Formula & Space group & lab value & Theory & V/N [Å³/atom] \\
\hline
tetragonal LaNbO$_4$ & P$\bar{4}$m2, no. 115 & LaNbO4 (C2/c): volume = 13.85 Å³/atom (diffraction) & DFT (PBE) & 12.9 \\